KZn4Sb3 (P4/mmm) was studied in r²SCAN, where its crystallographic density D_x equals 5.242 g cm⁻³, its average distance from each atom to its closest neighbor equals 2.834 Å, its lattice parameter a equals 4.387 Å, its lattice parameter c equals 10.96 Å and its mean bond length between the Zn site and its 9 nearest neighbours equals 2.985 Å.
Within PET-OMAD-S (machine-learned potential), rhombohedral NaSbSe₂ (R3m, #160) is found to have a ΔH_f of -0.60 eV atom⁻¹.
Sr2Ca2Cd2P2BiSb (Cm) (on the lattice of Sr2Ca2Mg2P2BiSb) was studied in HSE (remark: without LO-TO splitting), where its top zone-centre optical mode equals 256 1/cm.
Within GGA-PBEsol, trigonal Sc₂InGaO₆ (P3̄m1, #164) (uniaxial strain ∥ [0001]: -3%) is found to have a V/N of 11.9 Å^3/atom.
rhombohedral ScKTe₂ (R3m, #160) was studied in HSE, where its ΔH_f equals -1.36 eV atom⁻¹.
Within r²SCAN, tetragonal CdAl₂Se₄ (I4̄2m, #121) is found to have a ΔH_f of -0.95 eV atom⁻¹.
hexagonal LaCu₂Sn₃ (P6/mmm, #191) (lattice fixed to that of LaCu₂Ga₃) was studied in MACE-MPA-0 (machine-learned potential), where its lowest zone-center optical phonon frequency (negative if imaginary) equals -84.46 1/cm.
orthorhombic Ba₅Se₄Te (Immm, #71) was studied in HLE16, where its direction-averaged hole mass m_h (harmonic mean) equals 0.837 m0.
Within PET-OMAD-S (machine-learned potential), rhombohedral CsK₂InCl₆ (R3̄, #148) is found to have a G_Hill of 5.49 GPa, a Young's modulus E in the Hill approximation of 14.66 GPa, an elastic stiffness constant C11 of 25.96 GPa, an elastic stiffness constant C12 of 13.39 GPa, an elastic stiffness constant C13 of 9.87 GPa and an elastic stiffness constant C33 of 18.96 GPa.
Within LDA (VWN), Ba3MgO4 (Cmmm) is found to have a calculated energy gap of 1.73 eV.
Within PET-OMAD-S (machine-learned potential), MgCdSSe (Pmm2) (at 0.5 GPa) is found to have a κ_l,avg (300 K) of 6.603 W/m·K and an orientation-averaged phonon thermal conductivity at 300 K for isotopically pure material of 6.783 W/m·K.
Within GGA-PBEsol, rhombohedral Zn₅S₃Se₂ (R3̄m, #166) is found to have a crystallographic density D_x of 5.752 g cm⁻³, an average distance from each atom to its closest neighbor of 2.537 Å, a lattice parameter a of 3.606 Å, a lattice parameter c of 44.68 Å and a mean bond length between the Zn site and its 6 nearest neighbours of 2.561 Å.
Within r²SCAN, CsAu2F3 (Immm) (on the lattice of CsAg2F3) is found to have a DOS within ~0.2 eV of E_F of 0.283 states/eV per atom.
rhombohedral MgHgZn₃Se₅ (R3m, #160) was studied in HSEsol, where its calculated lowest direct bandgap equals 1.185 eV.
NbNi3 (Pm-3m) was studied in PET-OMat-S (machine-learned potential), where its ΔH_f equals -0.13 eV atom⁻¹. Experimentally, NbNi3 (Pmmn) has a formation enthalpy of -130 kJ/mol (give or take 0.049, by calorimetry).
Within PET-OMat-S (machine-learned potential), orthorhombic La₄NiGa₃ (Pmm2, #25) (remark: without LO-TO splitting) is found to have a top zone-centre optical mode of 199 1/cm.
Within HSE, tetragonal Sc₂Te (I4/mmm, #139) (-3% equibiaxial strain in (001)) is found to have a DOS within ~0.2 eV of E_F of 0.645 states/eV per atom, a strain energy E_s of 19.84 meV per atom and an average in-plane stress (tensile positive) of -5.093 GPa.
orthorhombic Mn₂FeRu (Pmm2, #25) (external pressure of 4 GPa) was studied in OFR2, where its V/N equals 10.9 Å^3/atom.
Within SOGGA, Mo3RuCN (C2) is found to have a calculated energy gap of 0.00 eV.
Within AM05, Li3Cl2At (Imm2) (+2.4% biaxial strain in the (001) plane) is found to have a strain energy E_s of 1.320 meV per atom and an average in-plane stress (tensile positive) of 0.327 GPa.
Within PET-OMAD-S (machine-learned potential), Pb6S5 (C2/m) is found to have a G_Hill of 18.24 GPa, a Young's modulus E in the Hill approximation of 47.85 GPa, a polycrystalline Poisson's ratio ν (Hill average) of 0.312, a longitudinal sound velocity v_l (polycrystalline) of 2.902 km s⁻¹, a transverse sound velocity v_t of the polycrystalline aggregate of 1.518 km s⁻¹ and an elastic Debye temperature θ_D of 169.0 K.
Within LDA, monoclinic SrZnSb (C2/m, #12) is found to have a ΔH_f of -0.66 eV atom⁻¹.
Within PET-MAD-S 1.6 (machine-learned potential), rhombohedral TiTaZnC (R3m, #160) is found to have a B_0 of 146 GPa.
Within Stillinger-Weber (force field), tetragonal CdZn₂STe₂ (I4̄m2, #119) is found to have a lowest zone-center optical phonon frequency (negative if imaginary) of 71.01 1/cm.